Computed values

ordered Mg0.4Cd0.4Hg0.2S [#8] by PBEsol -> computed min. direct gap 1.289 eV
antifluorite Mg2Ge, (111)-oriented surface, t_film = 7.4 Å by HSE06@PBE -> computed min. direct gap 1.319 eV [experiment: bulk Mg2Ge (antifluorite, Fm-3m): smallest direct gap 1.64 eV (E0 transition at k = 0, tentative assignment, electroreflectance)]
Mg2HgZnSe4 [I-42m], (100) surface, 8.9 Å film by HSE06 -> computed min. direct gap 1.926 eV
Ba2PdPH [#11], (010)-oriented surface, t_film = 4.4 Å by HSE06 -> computed min. direct gap 1.994 eV
ordered Mg0.25Cd0.25Zn0.5Te [#156] by HSE06 -> computed min. direct gap 2.002 eV, orientationally averaged effective hole mass (harmonic average) 0.321 mₑ
ZrSnS3Se [#31], two-dimensional (2D) nanosheet, thickness 1 layer by HSE06+D3 -> computed min. direct gap 1.713 eV
ordered GeS0.5Se0.5 [#26], two-dimensional (2D) nanosheet, thickness 1 layer by rev-vdW-DF2 -> computed min. direct gap 1.383 eV [experiment: bulk GeS0.5Se0.5 (alloy, Pnma): smallest direct gap 1.38 eV (polarised absorption and photoreflectance)]
InAl2P2As [#8], (010)-oriented surface, t_film = 6.0 Å by HSEsol -> computed min. direct gap 1.357 eV